{"compound": "intermetallic Ru6In5Sn", "space_group": "Cmmm", "system": "under biaxial strain of -1% in the (001) plane", "method": "PBEsol", "mean atomic volume [A^3/atom]": 16}
{"compound": "Nb3Mn5Co3Al", "space_group": "P3m1", "method": "r2SCAN", "mean atomic volume [A^3/atom]": 12}
{"compound": "Pt5Au", "space_group": "Cmmm", "method": "WC", "mean atomic volume [A^3/atom]": 16}
{"compound": "intermetallic PdNi12Ag3", "space_group": "P4/mmm", "method": "PET-OMat-S (machine-learned potential)", "mean atomic volume [A^3/atom]": 12}
{"compound": "MoB", "space_group": "I41/amd", "system": "at 4 GPa", "method": "HSE06", "mean atomic volume [A^3/atom]": 10, "experiment": "MoB (I41/amd) at ambient pressure: volume = 10.23 Å³/atom (diffraction)"}
{"compound": "hydrogen chloride (HCl)", "space_group": "Pm-3m", "system": "at a pressure of 1.5 GPa", "method": "rev-vdW-DF2", "mean atomic volume [A^3/atom]": 12, "experiment": "HCl (Cmc21) at ambient pressure: volume = 19.77 Å³/atom (diffraction)"}
{"compound": "kesterite Cu2ZnGeS4", "space_group": "I-4", "method": "PET-OMat-S (machine-learned potential)", "mean atomic volume [A^3/atom]": 19}
{"compound": "Ag3SH2", "space_group": "Immm", "method": "SevenNet-l3i5 (machine-learned potential)", "remark": "doubtful: it relaxed to a cell whose proportions differ from the given one's by over 8%", "mean atomic volume [A^3/atom]": 14}
{"compound": "Pd3CuO", "space_group": "Pm-3m", "method": "PET-OMat-S (machine-learned potential)", "mean atomic volume [A^3/atom]": 14}
{"compound": "CuSnZn2O4 (copper tin zinc oxide)", "space_group": "Imm2", "system": "at a pressure of 2 GPa", "method": "rev-vdW-DF2", "mean atomic volume [A^3/atom]": 14}
{"compound": "Ti6NiAs2", "space_group": "P-62m", "method": "HISS", "mean atomic volume [A^3/atom]": 15}
{"compound": "NaMnAs (sodium manganese arsenide)", "space_group": "P4/nmm", "method": "rev-vdW-DF2", "remark": "not the ground state", "mean atomic volume [A^3/atom]": 18}
{"compound": "anti-CdCl2-type caesium oxide", "space_group": "R-3m", "system": "under biaxial strain of -1.5% in the (0001) plane", "method": "PBEsol", "mean atomic volume [A^3/atom]": 33, "experiment": "unstrained Cs2O (R-3m): volume = 33.10 Å³/atom (diffraction)"}
{"compound": "ScRuC2 (scandium ruthenium carbide)", "space_group": "P4/nmm", "method": "PET-OMat-S (machine-learned potential)", "mean atomic volume [A^3/atom]": 12}
{"compound": "Lu4Si3GeO14", "space_group": "R-3m", "method": "r2SCAN", "mean atomic volume [A^3/atom]": 10}
{"compound": "cubic indium germanate", "system": "under biaxial strain of -0.75% in the (111) plane", "method": "HSE06", "mean atomic volume [A^3/atom]": 10, "experiment": "unstrained In2Ge2O7 (C2/m): volume = 12.54 Å³/atom (diffraction)"}
{"compound": "intermetallic MnRh2Ga", "space_group": "I4/mmm", "method": "PBEsol", "mean atomic volume [A^3/atom]": 13}
{"compound": "Hf3TiO8 (hafnium titanium oxide)", "space_group": "Pmmm", "system": "at a pressure of 3 GPa", "method": "rev-vdW-DF2", "mean atomic volume [A^3/atom]": 10}
{"compound": "Ga3B3As4Sb2", "space_group": "P3m1", "system": "-1.2% biaxial strain in the (0001) plane", "method": "r2SCAN", "mean atomic volume [A^3/atom]": 19}
{"compound": "intermetallic V3IrRh", "space_group": "Cmcm", "method": "PBEsol", "mean atomic volume [A^3/atom]": 13}
{"compound": "chalcopyrite zinc germanium arsenide", "space_group": "I-42d", "system": "under biaxial strain of +1% in the (100) plane", "method": "r2SCAN", "mean atomic volume [A^3/atom]": 23, "experiment": "unstrained ZnGeAs2 (I-42d): volume = 22.40 Å³/atom (diffraction)"}
{"compound": "Mg2HgCdSe4", "space_group": "P3m1", "method": "HSE06", "mean atomic volume [A^3/atom]": 28}
{"compound": "SiC", "space_group": "P-4m2", "method": "PET-OMat-S (machine-learned potential)", "mean atomic volume [A^3/atom]": 11, "experiment": "SiC (R3m): volume = 10.34 Å³/atom (diffraction)"}
{"compound": "C2I4", "space_group": "P2_1/c", "system": "at a pressure of 2 GPa", "method": "HSE06+D3", "mean atomic volume [A^3/atom]": 29}
{"compound": "Cd3Y3AgCuZn", "space_group": "P-6", "method": "PET-OMat-S (machine-learned potential)", "mean atomic volume [A^3/atom]": 22}
{"compound": "NaLi2Rh3Te6", "space_group": "R-3", "method": "PBEsol", "mean atomic volume [A^3/atom]": 23}
{"compound": "Ga4AlSb5", "space_group": "Cm", "system": "+0.75% uniaxial strain along [0001]", "method": "r2SCAN", "mean atomic volume [A^3/atom]": 29}
{"compound": "B2 WMo", "method": "TPSS", "mean atomic volume [A^3/atom]": 16}
{"compound": "SnGe6Se3Te4", "space_group": "R3m", "method": "rev-vdW-DF2", "mean atomic volume [A^3/atom]": 26}
{"compound": "Ti2CSn MAX phase", "method": "r2SCAN", "mean atomic volume [A^3/atom]": 15}
{"compound": "CdSnSSe", "space_group": "Pmm2", "system": "at a pressure of 8 GPa", "method": "rVV10", "mean atomic volume [A^3/atom]": 22}
{"compound": "lutetium fluoride (LuF3)", "space_group": "Pm-3m", "system": "uniaxial strain ε = +2.4% along [001]", "method": "r2SCAN+D4", "mean atomic volume [A^3/atom]": 20}